We ran DFT (PBEsol) on MgZnGeSiAs₄ (I4̄, tetragonal) (under uniaxial strain of +2.4% in the [110] direction) and found that its cell volume per atom is 23 Å3/atom.
We ran PET-OMat-S (machine-learned potential) on AgCu₂Ga₅ (Cm, monoclinic) (remark: without LO-TO splitting) and found that its top zone-centre optical mode is 204 1/cm.
We ran DFT (r2SCAN) on SrLa2Nb2O9 (I4/mmm) and found that its computed bandgap is 2.0 eV.
We ran hybrid DFT (HSE06) on Mo2Al3 (I4/mmm) (-2.4% biaxial strain in the (001) plane) (remark: doubtful) and found that its strain energy is 17.65 meV/atom.
When TaAg₂ (Immm, orthorhombic) is calculated with DFT (r2SCAN), the ΔHf is 0.4 eV per atom.
We ran r²SCAN+SOC on Pd₆Si (P4/mmm, tetragonal) (at 4 GPa) and found that its cell volume per atom is 15 Å3/atom.
We ran hybrid DFT (HSE06) on Lu₃In₅ (Cmmm, orthorhombic) (remark: without LO-TO splitting) and found that its top zone-centre optical mode is 145 1/cm.
We ran mBEEF on La2Mn4RhB4 (Fmmm) (remark: doubtful: it includes the strain energy of another functional's geometry) and found that its ΔHf is -0.3 eV per atom.
When C15 PuAl₂ is calculated with hybrid DFT (HSE06) (remark: not the ground state), the cell volume per atom is 20 Å3/atom.
When V₂Re₇ (P3̄m1, trigonal) (-1.6% biaxial strain parallel to (0001)) is calculated with DFT (r2SCAN), the DOS within ~0.2 eV of EF is 0.728 states/eV per atom, the strain energy is 14.58 meV/atom and the average in-plane stress (tensile positive) is -10.16 GPa.
We ran rev-vdW-DF2 on HfRh₅ (Cmmm, orthorhombic) and found that its computed bandgap is 0.0 eV.
We ran DFT (PBEsol) on Mn₁₃Fe₃ (Amm2, orthorhombic) (-1.2% biaxial strain parallel to (100)) (remark: doubtful) and found that its net magnetic moment μ is 0.1 μ_B/atom.
We ran optB88-vdW on C14 YOs2 (P63/mmc) (+3.6% biaxial strain in the (0001) plane) and found that its DOS within ~0.4 eV of EF is 1.035 states/eV per atom, its strain energy is 31.44 meV/atom and its average in-plane stress (tensile positive) is 8.130 GPa.
When CaCoGe (Pnma, orthorhombic) (at 6 GPa) is calculated with AM05, the cell volume per atom is 16 Å3/atom.
When ZrTaGaC (P3̄m1, trigonal) (ordered, space group P3̄m1, 17% unlike pairs) is calculated with DFT (PBEsol) (remark: doubtful), the total energy minus that of the P3̄m1 configuration in which 0% of pairs are unlike is -17.34 meV/atom.
When Nb₂TiZr₂N₅ (R3m, rhombohedral) is calculated with SCAN+rVV10, the DOS within ~0.2 eV of EF is 0.370 states/eV per atom.
We ran PET-OMAD-S (machine-learned potential) on Cu₂ZnGeS₄ (P4̄2m, tetragonal) and found that its lowest q = 0 optical phonon frequency ν_opt (minus sign if imaginary) is 73.22 1/cm.
We ran rev-vdW-DF2 on GaGeTe₃ (P3̄1m, trigonal) and found that its DOS within ~0.2 eV of EF is 0.233 states/eV per atom.
We ran rev-vdW-DF2 on Zr₂NbSn₂Se₁₀ (P3m1, trigonal) and found that its ΔHf is -0.8 eV per atom.
We ran GLLB-SC on CaIrO3-type MgGeO₃ (-1% biaxial strain parallel to (100)) and found that its computed direct band gap is 5.421 eV. In the lab, unstrained MgGeO3 (Pbca) shows an optical gap of 5.68 eV (polycrystal, 295 K, diffuse reflectance).
We ran WC on TaCoCu₄ (F4̄3m, cubic) and found that its DOS within ~0.2 eV of EF is 0.415 states/eV per atom.
When Cu₃AsS₄ (P4̄3m, cubic) (under uniaxial strain of +2% in the [001] direction) is calculated with DFT (r2SCAN), the cell volume per atom is 18 Å3/atom. When unstrained Cu3AsS4 (Pmn21) is measured, the volume is 18.46 Å³/atom (diffraction).
When LiAgHgSnS₃Te (Cm, monoclinic) is calculated with PET-OMat-S (machine-learned potential), the ΔHf is -0.4 eV per atom.
When TaNbAs₂ (Imm2, orthorhombic) (-2.4% biaxial strain parallel to (001)) is calculated with DFT (r2SCAN), the longest center-to-vertex distance in the As coordination polyhedron is 2.608 angstrom and the (001) out-of-plane strain is 2.509 %.